tetragonal ZrPS (space group P4/nmm) by mBEEF => theoretical band gap 0.00 eV
orthorhombic platinum silicide (Pt<sub>3</sub>Si) (space group Pnma), (100) face, 13.8 Å thin film by DFT-HSE06 => theoretical band gap 0.00 eV
orthorhombic Cd<sub>3</sub>Hg<sub>2</sub>S<sub>4</sub>Te (space group Imm2) by HISS => theoretical band gap 1.01 eV
tetragonal Au-Cu compound Au<sub>2</sub>Cu (space group I4/mmm), (001) face, 21.9 Å thin film by DFT-HSE06 => theoretical band gap 0.00 eV
rhombohedral In<sub>5</sub>N<sub>3</sub>As<sub>2</sub> (space group R-3m), (11-20) face, 6.9 Å thin film by r²SCAN+D4 => theoretical band gap 0.00 eV
orthorhombic strontium silver germanide (SrAg<sub>4</sub>Ge<sub>2</sub>) (space group Cmmm), (100) face, 4.4 Å thin film by HISS => theoretical band gap 0.00 eV
tetragonal Ca-Ir-Ga compound CaIrGa<sub>3</sub> (space group I4mm), (100) face, 8.4 Å thin film by DFT-HSE06 => theoretical band gap 0.00 eV
orthorhombic titanium iron ruthenium silicide (Ti<sub>3</sub>Fe<sub>5</sub>RuSi<sub>3</sub>) (space group Imm2) by DFT-PBEsol => theoretical band gap 0.28 eV
cubic chromium tin sulfide (Cr<sub>4</sub>SnS<sub>8</sub>) (space group F-43m) by HSE12s (remark: doubtful) => theoretical band gap 0.40 eV
B19′ TiPd, (010) face, 6.8 Å thin film by DFT-PBEsol => theoretical band gap 0.00 eV
tetragonal Al<sub>4</sub>NPAs<sub>2</sub> (space group I-42m) by AM05 => theoretical band gap 0.54 eV
cubic Sc-Ru-Bi compound ScRu<sub>2</sub>Bi (space group Fm-3m) by DFT-HSE06 => theoretical band gap 0.00 eV
hexagonal lanthanum copper zinc silicide (La<sub>2</sub>CuZnSi<sub>2</sub>) (space group P-6m2), (11-20) face, 4.2 Å thin film by DFT-HSE06 => theoretical band gap 0.00 eV
cubic Co<sub>6</sub>BSn<sub>2</sub> (space group Fm-3m), (111) face, 12.9 Å thin film by r²SCAN+rVV10 => theoretical band gap 0.00 eV
CsAuO (space group I4/mmm) by DFT-HSE06 => theoretical band gap 2.48 eV
triclinic Ta-Nb-Mo compound TaNb<sub>3</sub>Mo (space group P-1) by HISS+SOC => theoretical band gap 0.00 eV
tetragonal Ta-Al compound TaAl (space group I4<sub>1</sub>/amd), (101) face, 10.7 Å thin film by DFT-HSE06 => theoretical band gap 0.00 eV; vs measured: bulk TaAl (phase not stated): band gap 0 eV (metallic, no gap)
trigonal CrMoCN (space group P3m1), (11-20) face, 4.2 Å thin film by DFT-HSE06 => theoretical band gap 0.00 eV
LaAuAs (space group P3m1), (11-20) surface, 4.4 Å film by DFT-HSE06 => theoretical band gap 0.00 eV
TaIrAl (space group P-62m) by DFT-HSE06 => theoretical band gap 0.00 eV
tetragonal Mo-Cr compound MoCr<sub>8</sub> (space group I4/mmm) by DFT-r2SCAN => theoretical band gap 0.00 eV
trigonal manganese antimonate (space group P-31m), (11-20) face, 10.4 Å thin film by HSE12s => theoretical band gap 2.20 eV; vs measured: MnSb2O6 (P321): band gap 1.78 eV (nanostructure, photoacoustic spectroscopy)
orthorhombic Ba<sub>3</sub>GeO (space group Pnma), (001) face, 3.7 Å thin film by DFT-HSE06 => theoretical band gap 0.20 eV; vs measured: bulk Ba3GeO (orthorhombic inverse perovskite, Pnma): band gap 0.58 eV (ceramic, 300 K, diffuse reflectance)
monoclinic Pt-Au-Ag compound PtAuAg<sub>2</sub> (space group C2/m) by DFT-r2SCAN => theoretical band gap 0.00 eV
monoclinic potassium mercury selenide (KHgSe) (space group C2/m), (001) face, 21.7 Å thin film by DFT-r2SCAN => theoretical band gap 1.01 eV
rhombohedral tantalum vanadium nitride (TaV<sub>2</sub>N<sub>3</sub>) (space group R32) by DFT-r2SCAN => theoretical band gap 0.00 eV
calcium gallium silicide (Ca<sub>3</sub>Ga<sub>4</sub>Si<sub>2</sub>), film with its surfaces parallel to the (110) planes, ≈8-Å-thick layer with the outermost Ca substituted by Y, indices in the ordered crystal's lattice basis by DFT-PBEsol => theoretical band gap 0.00 eV
monoclinic MoWCoNi<sub>2</sub>Si<sub>4</sub> (space group Cm) by DFT-HSE06 => theoretical band gap 0.00 eV
tetragonal Pd-Au-Al compound Pd<sub>4</sub>Au<sub>3</sub>Al (space group I4/mmm) by DFT-HSE06 => theoretical band gap 0.00 eV
LaIr2In2 (space group I4/mmm) by DFT-HSE06 => theoretical band gap 0.00 eV
rubidium monoxide, film with its surfaces parallel to the (10-10) planes, ca. 14 Å thick by DFT-r2SCAN => theoretical band gap 0.30 eV
tetragonal hafnium zirconium niobium nitride (Hf<sub>2</sub>Zr<sub>2</sub>NbN<sub>5</sub>) (space group I4mm), (110) face, 4.5 Å thin film by DFT-PBEsol => theoretical band gap 0.00 eV